First-principles data

| Crystal | Symmetry | System | Theory | Remark | Result | lab value |
|---|---|---|---|---|---|---|
| HfZr$_{2}$NbN$_{4}$ | #160 | - | MACE-MPA-0 (machine-learned potential) | - | enthalpy of formation -1.58 eV/atom | - |
| VNiGa(11$\bar{2}$0) slab | #194 | 8.2-Å-thick slab | DFT-HSE06 | - | calculated electronic band gap 0.00 eV | - |
| TiNb2Al2 | P4/mbm | neutral H interstitial, 30-atom cell | DFT-r2SCAN | - | greatest distance moved by any host atom 0.075 Å | - |
| MnFe$_{2}$Rh$_{9}$ | #123 | - | GAM | not the ground state | density of states N(E) averaged over approximately E$_{F}$ ± 0.4 eV 1.235 states/eV per atom; spin polarization near the Fermi level 11.49 %; largest local magnetic moment (spin contribution) 3.739 Bohr magnetons | - |
| Sc3Rh | Pnma | Ti substituting for Sc (12-fold site), 1 in 24 | DFT-HSE06 | - | density of states N(E) averaged over approximately E$_{F}$ ± 0.4 eV 0.612 states/eV per atom | - |
| Co2Ge | Pnma | - | DFT-HSE06 | doubtful: it includes the strain energy of another functional's geometry | enthalpy of formation -0.03 eV/atom | - |
| InGaGe$_{2}$Te$_{6}$ | #149 | - | r²SCAN+D3(BJ) | - | bulk modulus 27 GPa | - |
| Mo4Fe3 | Cmmm | neutral Mo vacancy (15-fold site), 42-atom cell, Fe-rich | DFT-HSE06 | doubtful: it includes the strain energy of another functional's geometry | E$_{form}$ 3.17 eV | - |
| Ca$_{2}$PdO$_{4}$ | #227 | - | MACE-MPA-0 (machine-learned potential) | - | highest Γ-point phonon frequency of the simulation cell 528.2 cm⁻¹ | - |
| Ti$_{8}$C$_{4}$O$_{3}$ | #12 | S replacing C (SC) (site 3 of 3), 1 in every 8 substituted | HSEsol | - | density of states N(E) averaged over approximately E$_{F}$ ± 0.4 eV 0.346 states/eV per atom | - |
| Mg$_{5}$Sb | #65 | Mn replacing Mg (MnMg) (site 2 of 3), 1 in every 30 substituted | DFT-PBEsol | - | density of states N(E) averaged over approximately E$_{F}$ ± 0.4 eV 0.423 states/eV per atom; spin polarization near the Fermi level -4.50 %; net spin magnetic moment per cell 3.59 Bohr magnetons; largest local magnetic moment (spin contribution) 3.755 Bohr magnetons | - |
| CuAgCdSnSe$_{4}$ | #5 | - | DFT-PBEsol | - | volume 25.6 Å^3/atom | - |
| CaAl$_{2}$O$_{4}$ | #11 | Br replacing O (BrO) (site 3 of 4), 1 in every 16 substituted | DFT (LDA) | - | net spin magnetic moment per cell 1 Bohr magnetons; largest local magnetic moment (spin contribution) 0.231 Bohr magnetons | - |
| Ag2BeS4Sn | I-42m, tetragonal | (100) facet, 10.5 Å thick film | HISS | doubtful: it includes the strain energy of another functional's geometry | surface formation energy 0.80 J m⁻² | - |
| Ti$_{3}$WNi$_{2}$ | #123 | - | DFT (LDA) | - | calculated electronic band gap 0.00 eV | - |
| LuCr4Al8 | I4/mmm | neutral Lu-on-Al antisite (12-fold site), 26-atom cell, from the pure elements | DFT-r2SCAN | doubtful: the cells may be in different spin or electronic states, so their differences needn't come from the stated change | E$_{form}$ 0.57 eV | - |
| HfZr$_{2}$Se$_{3}$Te$_{3}$ | #8 | two-dimensional crystal, 1-layer slab | r²SCAN+D3(BJ) | - | energy of cleavage 0.34 J m⁻² | - |
| CsLiHgTe2 | I-4m2 | Mn substituting for Li, 1 in 5 | r²SCAN+rVV10 | - | substitutional energy 1.85 eV | - |
| BaMg2Ag2Ga2 | R-3m | In substituting for Ga, 1 in 8 | PET-OMAD-S (machine-learned potential) | - | substitutional energy 0.11 eV | - |
| Sc$_{6}$Se$_{2}$S$_{3}$ | #12 | - | r²SCAN+D3(BJ) | - | density of states N(E) averaged over approximately E$_{F}$ ± 0.4 eV 0.523 states/eV per atom | - |
| V$_{5}$RhPt$_{4}$(110) slab | #123 | 3.8-Å-thick slab | optB88-vdW | - | electron work function 4.84 eV | - |
| Hf$_{2}$FePtSb$_{2}$(110) slab | #122 | 6.6-Å-thick slab | DFT-PBEsol | - | magnetization M 0.10 μB/atom | - |
| RhPd$_{3}$As$_{8}$ | #148 | - | SevenNet-0 (machine-learned potential) | - | Voigt–Reuss–Hill shear modulus 18.21 GPa; E$_{VRH}$ 52.03 GPa; C11 143.7 GPa; C12 110.5 GPa; C13 108.5 GPa; C33 150.4 GPa | - |
| Mn$_{2}$Cr$_{3}$AlSe$_{8}$ | #166 | neutral Mn antisite on the Cr site (MnCr), supercell of 28 atoms | HISS | - | calculated largest eigenvalue gap in the neighborhood of the Fermi level 0.683 eV; calculated energy separation between the highest filled and lowest empty states 0.019 eV; net spin magnetic moment per cell 39 Bohr magnetons; largest local magnetic moment (spin contribution) 4.527 Bohr magnetons | - |
| HfTaSi(100) slab | #129 | 5.7-Å-thick slab | rev-vdW-DF2 | - | calculated electronic band gap 0.00 eV | - |
| RuCo5Al6 | Cmmm | - | DFT-PBEsol | - | enthalpy of formation -0.63 eV/atom | - |
| CaYPd5Si2 | P4/mmm | La substituting for Y, 1 in 4 | rev-vdW-DF2 | - | density of states N(E) averaged over approximately E$_{F}$ ± 0.4 eV 0.486 states/eV per atom | - |
| MnAlSi | I4mm | - | rVV10 | - | Voigt–Reuss–Hill shear modulus 136.9 GPa; E$_{VRH}$ 323.6 GPa; C11 306.7 GPa; C12 102.7 GPa; C13 106.6 GPa | - |
| Rb$_{2}$O | #166 | - | PET-OMat-S (machine-learned potential) | - | volume 34.1 Å^3/atom | Rb2O (Fm-3m): volume 25.52 Å³/atom (diffraction) |
| InBN2 | I-42d | (110) surface, 9.5 Å film | DFT-PBEsol | - | calculated electronic band gap 0.89 eV | - |
| AgCuAl$_{2}$Se$_{4}$(100) slab | #121 | 11.2-Å-thick slab | PET-OMat-S (machine-learned potential) | - | surface formation energy 0.78 J m⁻² | - |
| elpasolite Rb$_{2}$NaInF$_{6}$ | - | neutral native F interstitial (F$_{\mathrm{i}}$), supercell of 30 atoms | DFT-HSE06 | - | calculated largest eigenvalue gap in the neighborhood of the Fermi level 4.126 eV; calculated energy separation between the highest filled and lowest empty states 3.591 eV; net spin magnetic moment per cell 1 Bohr magnetons; largest local magnetic moment (spin contribution) 0.489 Bohr magnetons | - |